{"formula": "ScY2Al3N6 (scandium yttrium aluminum nitride)", "sg": "P3m1, #156", "xc": "PBEsol", "volume [Å³/atom]": 13}
{"formula": "Ga2BP3", "sg": "Imm2", "case": "-3% biaxial strain in the (001) plane", "xc": "PBEsol", "volume [Å³/atom]": 16}
{"formula": "WMoS3Se", "sg": "P3m1", "case": "-0.75% biaxial strain in the (0001) plane", "xc": "PBE+D3(BJ)", "volume [Å³/atom]": 18}
{"formula": "beta-quartz SiO2", "case": "+3% isotropic strain within the (11-20) plane", "expt.": "unstrained SiO2 (P6222): volume 13.23 Å³/atom (diffraction)", "xc": "BKS (force field)", "volume [Å³/atom]": 14}
{"formula": "cubic perovskite CaHfO3", "sg": "Pm-3m, #221", "case": "at p = 8 GPa", "xc": "PBE", "volume [Å³/atom]": 13}
{"formula": "Pb2ZrSnO6", "sg": "P4/mmm", "case": "at 8 GPa", "xc": "MACE-MPA-0 (machine-learned potential)", "volume [Å³/atom]": 14}
{"formula": "Ba2TiSnO6 (barium titanium tin oxide)", "sg": "P4/mmm, #123", "case": "under uniaxial strain of +2.4% in the [001] direction", "xc": "rigid-ion Morse (force field)", "volume [Å³/atom]": 14}
{"formula": "TeO2", "sg": "P42/mnm, #136", "expt.": "volume 14.50 Å³/atom (diffraction)", "xc": "PBEsol", "volume [Å³/atom]": 14}
{"formula": "WCo", "sg": "Pm-3m", "xc": "r2SCAN", "volume [Å³/atom]": 14}
{"formula": "Sr2ZrSnO6 (strontium zirconium tin oxide)", "sg": "I4/m, #87", "case": "-0.75% isotropic strain within the (100) plane", "xc": "PBEsol", "volume [Å³/atom]": 13}
{"formula": "CsSn2Cl5 (cesium tin chloride)", "sg": "I4/mcm, #140", "expt.": "volume 30.91 Å³/atom (diffraction)", "xc": "PBE", "volume [Å³/atom]": 33}
{"formula": "PdTe2", "sg": "Pa-3", "expt.": "PdTe2 (P-3m1): volume 23.90 Å³/atom (113 K, diffraction)", "xc": "PET-OMat-S (machine-learned potential)", "volume [Å³/atom]": 25}
{"formula": "SnGe (tin germanide)", "sg": "I-4m2, #119", "case": "+1% isotropic strain within the (110) plane", "xc": "r2SCAN", "volume [Å³/atom]": 23}
{"formula": "CoCuInSb", "sg": "Pmn21", "case": "+2.4% biaxial strain in the (001) plane", "xc": "PBE", "volume [Å³/atom]": 19}
{"formula": "LiScSTe", "sg": "Pmm2", "case": "-2% biaxial strain in the (001) plane", "xc": "revTPSS", "volume [Å³/atom]": 22}
{"formula": "MoSSe", "sg": "P-6m2, #187", "case": "under uniaxial strain of -0.5% in the [0001] direction", "xc": "PBE+D3(BJ)", "volume [Å³/atom]": 18}
{"formula": "RuCoNiGe6", "sg": "C2", "xc": "MACE-MPA-0 (machine-learned potential)", "volume [Å³/atom]": 16}
{"formula": "NaScFe2O4 (sodium scandium iron oxide)", "sg": "P4/mmm, #123", "xc": "PET-OMat-S (machine-learned potential)", "volume [Å³/atom]": 12}
{"formula": "HfZrCl8 (hafnium zirconium chloride)", "sg": "P2, #3", "case": "+1% isotropic strain within the (100) plane", "xc": "MACE-MPA-0+D3(BJ) (machine-learned potential)", "volume [Å³/atom]": 29}
{"formula": "BaSrZr2O6 (barium strontium zirconium oxide)", "sg": "P4/mmm, #123", "case": "at p = 4 GPa", "xc": "rigid-ion Morse (force field)", "volume [Å³/atom]": 14}
{"formula": "Hf2TiMoSi2", "sg": "P21/m", "case": "-1.2% biaxial strain in the (010) plane", "xc": "PBE", "volume [Å³/atom]": 17}
{"formula": "TiMoN2", "sg": "P-6m2", "case": "at 9 GPa", "xc": "PBE", "volume [Å³/atom]": 10}
{"formula": "Nb5C6 (niobium carbide)", "sg": "P63/mcm, #193", "xc": "PBEsol", "volume [Å³/atom]": 12}
{"formula": "NaGaTe2 (sodium gallium telluride)", "sg": "I4/mcm, #140", "xc": "PBEsol", "volume [Å³/atom]": 28}
{"formula": "CuAu-type InGaP2", "case": "under uniaxial strain of +1.5% in the [110] direction", "xc": "PET-OMat-S (machine-learned potential)", "volume [Å³/atom]": 24}
{"formula": "In2Ga2P3Sb", "sg": "Amm2, #38", "xc": "MACE-MPA-0 (machine-learned potential)", "volume [Å³/atom]": 26}
{"formula": "Pd2GeSi", "sg": "Pmn21, #31", "xc": "PBE", "volume [Å³/atom]": 16}
{"formula": "HgZnS2 (mercury zinc sulfide)", "sg": "P63mc, #186", "case": "under uniaxial strain of +2.25% in the [1-100] direction", "xc": "r2SCAN", "volume [Å³/atom]": 23}
{"formula": "Li4Mg2PbSn", "sg": "R-3m", "case": "+3% uniaxial strain along [0001]", "xc": "r2SCAN", "volume [Å³/atom]": 20}
{"formula": "SnGe7 (tin germanide)", "sg": "Amm2, #38", "xc": "GFN1-xTB (tight binding)", "volume [Å³/atom]": 25}
{"formula": "Mg2SSe", "sg": "R3m, #160", "xc": "PBEsol", "volume [Å³/atom]": 24}
{"formula": "CuCr2S4 (copper chromium sulfide)", "sg": "C2/m, #12", "expt.": "CuCr2S4 (Fd-3m): volume 16.86 Å³/atom (diffraction)", "xc": "PBE", "remark": "not the ground state", "volume [Å³/atom]": 15}